Measurements on BeSe (F-43m) find a = 5.13 Å (sphalerite) and a density of 4.315 g/cm³ (sphalerite). At the r2SCAN meta-GGA level, zinc-blende BeSe shows a lattice constant a of 5.162 Å, a density of 4.249 g/cm³, a mean distance to the nearest neighbour of 2.235 Å and a mean distance from Se to its 4 nearest neighbours of 2.235 Å.
When Al2CO (wurtzite, P63mc) is measured, the density is 3.09 g/cm³ (X-ray density). At the HSE06 hybrid DFT level, Al2CO (P-4m2) shows a lattice constant a of 3.276 Å, a lattice constant c of 4.117 Å, a density of 3.080 g/cm³, a mean distance to the nearest neighbour of 1.924 Å and a mean distance from Al to its 4 nearest neighbours of 1.935 Å.
Experiment gives MgSiO3 (R-3) a = 4.729, c = 13.559 Å (diffraction) and a density of 3.82 g/cm³ (ilmenite, single crystal). At the r2SCAN meta-GGA level, akimotoite (MgSiO3) (R-3) shows a lattice constant a of 4.731 Å, a lattice constant c of 13.56 Å, a density of 3.805 g/cm³, a mean distance to the nearest neighbour of 1.810 Å, a shortest distance from Mg to its first shell of neighbours of 1.992 Å and a longest distance from Mg to its first shell of neighbours of 2.171 Å.
According to r2SCAN meta-GGA, Zr2CoSi2 (C2/m) has a lattice constant a of 9.917 Å, a lattice constant b of 3.870 Å, a lattice constant c of 9.440 Å, a density of 6.217 g/cm³, a mean distance to the nearest neighbour of 2.464 Å and a β of the conventional cell of 118.7 °.